Calculated properties

With HSE, we obtain for Nb3CrC4 in Pm-3m, no. 221 an electronic density of states near the Fermi level (within about 0.2 eV) of 0.253 states/eV per atom, a spin polarization near the Fermi level of -18.97 % and a largest local magnetic moment (spin contribution) of 2.512 μ_B.
Calculations on Cs2ZnSnTe4 in I-42m, no. 121 with r²SCAN (remark: without LO-TO splitting) yield a highest optical phonon frequency at Γ of 199 cm-1.
Calculations on Mo3WO12 in Cm, no. 8 with PET-MAD-S 1.6 (machine-learned potential) yield a V/N of 14.1 A^3/atom.
With r²SCAN, we obtain for AgCd2BO4 in I-42m, no. 121 a crystallographic density Dx of 6.793 g/cc, a mean NN distance of 1.779 Å, a cell parameter a of 4.971 Å, a unit cell dimension c of 8.062 Å and an average distance from the Cd site to its 4 nearest neighbors of 2.182 Å.
With PET-OMAD-S (machine-learned potential), we obtain for BaMg3La2 in P4/mmm, no. 123 (under uniaxial strain of -4.5% in the [110] direction) a total energy per atom referenced to zero strain of 2.972 meV/atom and an axial stress under uniaxial loading (tensile positive) of -0.789 GPa.
With rVV10, we obtain for YClBr2 in C2/m, no. 12 (remark: without LO-TO splitting) a highest optical phonon frequency at Γ of 253 cm-1.
Calculations on LiSH in Ama2, no. 40 with HSE yield a cell parameter a of 6.122 Å, a b lattice parameter of 5.576 Å, a unit cell dimension c of 5.544 Å, a crystallographic density Dx of 1.404 g/cc, a mean NN distance of 1.724 Å and an avg. NN distance (S) of 1.343 Å. Measurements on it find a = 6.157, b = 5.618, c = 5.515 Å (diffraction, on the paper's own axes). Measurements on LiSH (P42/mmc) find a density of 1.38 g/cm³.
With PET-OMat-S (machine-learned potential), we obtain for BaAg5 in F-43m, no. 216 (remark: without LO-TO splitting) a highest optical phonon frequency at Γ of 178 cm-1.
With r2SCAN+D4, we obtain for BaLuO6Cl in P312, no. 149 a V/N of 14.6 A^3/atom.
With GGA-PBEsol, we obtain for CsBr2 in C2/m (remark: without LO-TO splitting) a highest optical phonon frequency at Γ of 222 cm-1.
Calculations on InYSn2 in P4/mmm, no. 123 with r2SCAN-L yield an electronic density of states near the Fermi level (within about 0.2 eV) of 0.429 states/eV per atom.
With PET-MAD-S 1.6+D3(BJ) (machine-learned potential), we obtain for Zn3SSe2 in Imm2, no. 44 a V/N of 21.3 A^3/atom.